First-principles data

[PBE] Zr2Ti2Hf3Si5 in C2: DOS within ~0.4 eV of EF = 0.707 states/eV per atom
[r²SCAN+rVV10] IrNi7Ge2Si6 in Pm, monoclinic: DOS within ~0.4 eV of EF = 0.279 states/eV per atom
[HSE06@PBE] BiAlO3 in R3m, rhombohedral: calculated VBM–CBM gap = 4.02 eV
[LDA (VWN)] KScTi2O6 in Fm-3m, cubic: harmonic mean of the directional hole effective masses = 1.115 m₀
[CHGNet 0.3.0 (machine-learned potential)] Al4NbRu5 in P4/m, tetragonal, sheared by +3% between the [110] and [001] axes: strain energy = 1.762 meV atom⁻¹, shearing stress (τ) = 1.344 GPa
[PBE] ordered NbAs0.5P0.5 in Cm, monoclinic, uniaxial [100] strain of +0.8%: DOS within ~0.4 eV of EF = 0.294 states/eV per atom, strain energy = 0.521 meV atom⁻¹, stress along the uniaxial loading direction (positive for tension) = 1.436 GPa
[revPBE] fcc In: average volume per atom = 28.5 Å^3/atom [lab value: In (I4/mmm): volume 25.49 Å³/atom (diffraction)]
[HSE06@PBE] ordered GaP0.8Sb0.2 in Imm2, orthorhombic: calculated minimum vertical band gap = 1.248 eV
[PBEsol] PtPdAu2 in P2/m, -1.5% uniaxial strain along [100] (remark: doubtful: the average over energy may be far from the value at the Fermi level itself, and can even change the other way): DOS within ~0.4 eV of EF = 0.641 states/eV per atom
[SevenNet-l3i5 (machine-learned potential)] Pb2AlTaO6 in P4/mmm, tetragonal: bulk modulus B0 = 171 GPa
[PBEsol] Ge2ZrHfO6 in Pmm2, orthorhombic, under 3 GPa pressure: cell parameter a = 3.963 Å, lattice constant b = 7.930 Å, lattice parameter c = 4.234 Å, volumetric mass density = 6.376 g/cm3, nearest-neighbor distance averaged over all atoms = 2.037 Å, avg. NN distance at the Hf site (5 neighbors) = 2.013 Å
[r2SCAN] Sc4AlInN6 in C2, monoclinic: harmonic mean of the directional hole effective masses = 0.564 m₀
[PBE0] Ta2NbPO10 in Amm2, orthorhombic: calculated VBM–CBM gap = 5.50 eV
[PBEsol] Li6S2HI in C2, monoclinic, biaxially strained by -3% in the (001) plane: strain energy = 5.345 meV atom⁻¹, average in-plane normal stress (+ tensile, − compressive) = -1.506 GPa
[PBEsol+D3(BJ)] MgHgZn2O4 in P3m1, trigonal, sheared by +6.75% between the [0001] and [1-100] axes: lowest ω_opt(Γ) (< 0 if imaginary) = 38.88 1/cm
[MACE-MPA-0 (machine-learned potential)] LiBiZrTiO6 in Cm, monoclinic: lowest ω_opt(Γ) (< 0 if imaginary) = 57.75 1/cm
[MACE-MPA-0 (machine-learned potential)] CoP in Pnma, orthorhombic: average volume per atom = 11.3 Å^3/atom [lab value: volume 11.66 Å³/atom (diffraction)]
[PBE] cubic SrTiO3, uniaxial [111] strain of +1.5%: calculated minimum vertical band gap = 2.202 eV [lab value: unstrained SrTiO3 (cubic perovskite, Pm-3m): smallest direct gap 3.75 eV]
[PBE] ZrVF6 in Fm-3m, cubic: E_f = -3.31 eV/atom
[PBE] ordered Si0.5Ge0.5 in Pmma, orthorhombic: average volume per atom = 21.9 Å^3/atom
[GFN1-xTB (tight binding)] NbWS2Se2, two-dimensional crystal, under an in-plane biaxial strain of -0.75% (remark: doubtful: it relaxed to a cell whose proportions differ from the given one's by over 8%): DOS within ~0.2 eV of EF = 0.361 states/eV per atom, strain energy = 0.938 meV atom⁻¹, average in-plane stress (tensile positive) = -0.845 N/m
[PBE] Ir3NiSi8 in R-3m, rhombohedral: DOS within ~0.4 eV of EF = 0.296 states/eV per atom
[PET-OMAD-S (machine-learned potential)] ScN in F-43m, on the lattice of InN: bulk modulus B0 = 100 GPa [lab value: ScN (Fm-3m): bulk modulus 221 GPa (powder, synchrotron XRD in a diamond anvil cell to 53.9 GPa)]
[r2SCAN] ZrTiWSi6 in P2, -0.75% biaxial strain in the (001) plane: maximum distance from W to its first-shell neighbors = 2.780 Å, ε⊥ (normal to the (001) plane) = 0.314 %